| Formula | Symmetry | System | Method | Remark | Result | observed |
|---|---|---|---|---|---|---|
| CdIn2S4 | I-4 | - | HSE06 | - | computed band gap 2.54 eV | CdIn2S4 (spinel, Fd-3m): band gap = 2.28 eV (300 K, indirect, allowed, optical) |
| K2SrFeH6 | Fm-3m | - | PBE | - | density 2.83 g/cm³; energy above competing phases 134 meV/atom; cohesive energy 2.36 eV/atom | - |
| CsAu3TiS4 | P-43m | - | r2SCAN+rVV10 | - | volume 26.3 Å³ per atom | - |
| CaBe2As2 | P-3m1 | - | r²SCAN | - | density 3.92 g/cm³; cohesive energy 3.84 eV/atom | - |
| Li2SnSe3 | Cc | - | r2SCAN+rVV10 | - | volume 25.2 Å³ per atom | volume = 25.08 Å³/atom (173 K, diffraction) |
| alpha-Fe2O3 | R-3c | - | r2SCAN+U+rVV10 | - | net moment 0.00 μB per atom | saturation moment per atom = 0.002 μB (α (hematite), in a saturating field, along perpendicular to [111], weak ferromagnetic moment of canted antiferromagnet) |
| WOsB4 | P-6m2 | - | r²SCAN | - | shear modulus 247 GPa; Young's modulus 594 GPa | - |
| HgWTe2 | P-6m2 | - | r2SCAN+D4 | - | density 9.75 g/cm³; energy above competing phases 94 meV/atom | - |
| Sb2(HPO3)3 | P-1 | - | an optimally tuned hybrid with spin-orbit coupling | - | computed band gap 6.25 eV | - |
| Ni2PdBe2 | I4/mmm | - | r²SCAN | - | net moment 0.00 μB per atom | - |
| CaEr6Ir2Po2 | Imm2 | compare: mixture | PBEsol | 4f moments left out | largest moment on an atom in PBEsol 0.00 μB | - |
| Tl2MnF6 | P4/nmm | - | HSE06 | - | net moment 0.00 μB per atom | - |
| LiAuO2 | Immm | - | r2SCAN+rVV10 | - | computed least direct gap 2.04 eV | - |
| BaIn2O2S2 | P-3m1 | - | r²SCAN | - | energy of formation -1.61 eV per atom | - |
| Co2Nb4O13 | C2/m | - | PET-OMAD, Reuss's bound at 300 K (on a structure that the potential relaxed and DFT didn't) | - | Reuss bulk modulus at 300 K by a learned potential 171 GPa | - |
| Rb2P3 | Fmmm | - | HSE06 | - | computed least direct gap 1.37 eV | - |
| CoF2 | Pa-3 | - | r2SCAN+U | - | largest altermagnetic splitting 0.15 eV; mean altermagnetic splitting 0.026 eV; lead of the best altermagnetic order over the best other 0.1 meV per magnetic atom | - |
| Rb2KAlF6 | Fm-3m | - | r²SCAN | - | volume 16.2 Å³ per atom | - |
| NiFe2F8 | C2/m | - | r2SCAN+U | - | density 3.92 g/cm³; energy above competing phases 81 meV/atom | - |
| Cs2Ag2ZrSe4 | C222 | - | HSEsol | - | energy of formation -1.15 eV per atom | - |
| Pt2OI2 | I41/amd | - | PBE | - | volume 24.6 Å³ per atom | - |
| Rb2CO3 | Pnma | - | r2SCAN+rVV10 | - | volume 17.2 Å³ per atom | volume = 19.13 Å³/atom (diffraction) |
| LiLu3O5 | C2 | site: Lu1 | an estimate of Eu²⁺'s light (r2SCAN+U ΔSCF and a learned potential's force constants, scaled to measurement) | - | estimated energy of Eu²⁺'s 5d-4f emission 1.76 eV | - |
| Y4CoNi3Sb4 | P-43m | double counting: fixed, kelvin: 600 | PBEsol+DMFT at 600 K with a fixed double counting | - | magnetic ions' share of the states at the poorer edge of the gap by DMFT, taken as 0 if there is no gap or a wide band sets it 0.0 % | - |